Calculated properties

Formula; Symmetry; System; Method; Remark; CBM depth below vacuum [eV]; experiment
(010)-oriented Al3AsPSb surface; Cm; film 8.2 angstroms in thickness; DFT (LDA); -; 4.51; -
(11-20)-oriented ordered SnSi1.5Ge0.5C2 surface; P3m1; film 6.9 angstroms in thickness; revPBE; -; 4.16; -
(11-20)-oriented B2NP surface; R3m; film 8.7 angstroms in thickness; DFT-HSE06; -; 4.15; -
(110)-oriented chalcopyrite silver gallium sulfide surface; -; film 4.0 angstroms in thickness; AM05; -; 3.32; -
(11-20)-oriented CsF6RbSn surface; P3m1; film 6.2 angstroms in thickness; DFT-HSE06; -; 1.94; -
(001)-oriented yttrium niobate surface; P2/c; film 5.3 angstroms in thickness; DFT-PBE; -; 2.97; -
TiS2; P63/mmc; sheet, 3 layers; PBE+D3(BJ); -; 6.16; -
PtSSe3Sn; Pm; two-dimensional structure, 1 ML; DFT (LDA); doubtful; 4.87; -
zinc selenide; -; film with its surfaces parallel to the (110) planes, thickness of about 8 Å, with substitution of the outermost Se by O; DFT-PBEsol; -; 4.96; -
B3NP2; Cmcm; two-dimensional structure, 1 ML; DFT-r2SCAN; -; 3.35; -
(11-20)-oriented F2NaTl surface; R-3m; film 3.5 angstroms in thickness; HSE06@PBE; -; 1.63; -
marcasite-type RuSb2; Pnnm; (010) surface, 13.3 Å film; DFT-r2SCAN; -; 4.78; -
molybdenum ditelluride; -; neutral point defect V_Te in a sheet, 36-site supercell; DFT-PBEsol; -; 4.14; -
(001)-oriented O5Sn2Zn surface; Cmcm; film 10.4 angstroms in thickness; DFT-PBE; -; 5.85; -
(010)-oriented ordered Ga0.75Al0.25N surface; Cm; film 4.8 angstroms in thickness; WC; -; 4.12; -
(110)-oriented ordered Ga0.5Al0.5N surface; P4/mmm; film 16.6 angstroms in thickness; PBE+D3(BJ); -; 3.46; -
(001)-oriented monoclinic zinc tungstate surface; -; film 7.5 angstroms in thickness; DFT-PBE; -; 4.77; -
(110)-oriented chalcopyrite silver gallium selenide surface; -; film 6.4 angstroms in thickness; HSE06@PBE; -; 3.98; -
(11-20)-oriented AsGa3P2 surface; P3m1; film 3.9 angstroms in thickness; DFT (LDA); -; 3.98; -
(100)-oriented hafnium oxide surface; P42/nmc; film 8.9 angstroms in thickness; DFT-PBE; -; 1.85; HfO2 (phase not stated): electron affinity = 2.5 eV
(100)-oriented CdMnS2 surface; Pmn21; film 6.1 angstroms in thickness; DFT-PBEsol; -; 4.28; -
zirconia; -; film with its surfaces parallel to the (001) planes, thickness: approx. 8 Å; DFT-PBE; -; 3.14; -
alpha-tin selenide; -; two-dimensional structure, 2 layers thick; HSE06@PBE; -; 3.38; SnSe (orthorhombic (GeS-type, Pnma)): electron affinity = 4.03 eV ((100) face, photoemission plus optical absorption)
(100)-oriented tetragonal strontium hafnate surface; I4/mcm; film 11.4 angstroms in thickness; DFT-PBEsol; -; 2.17; -
Hf2Se5TeZr; -; two-dimensional structure; DFT (LDA); -; 5.25; -
(100)-oriented ordered Ba0.5Sr0.5Hf0.5Zr0.5O3 surface; I-4; film 5.9 angstroms in thickness; revTPSS; -; 1.19; -
(010)-oriented InSb3Se2Te4 surface; Cm; film 6.3 angstroms in thickness; DFT-PBE; -; 4.71; -
1T-hafnium diselenide; P-3m1; two-dimensional structure, 2 layers thick; DFT-HSE06; -; 4.85; -
orthorhombic tin monosulfide; Pnma; two-dimensional structure, 2 layers thick; rVV10; -; 3.49; SnS (Pnma): electron affinity = 3.65 eV (single crystal, 300 K, XPS and IPES)
(11-20)-oriented KS2Y surface; R-3m; film 8.1 angstroms in thickness; DFT-HSE06; -; 1.80; -
GaAl4P5; I-4; (100) surface, 13.0 Å film; HSE06@PBE; -; 4.51; -
skippenite (Bi2Se2Te); R-3m; two-dimensional structure, 1 ML; DFT-PBE; -; 4.77; -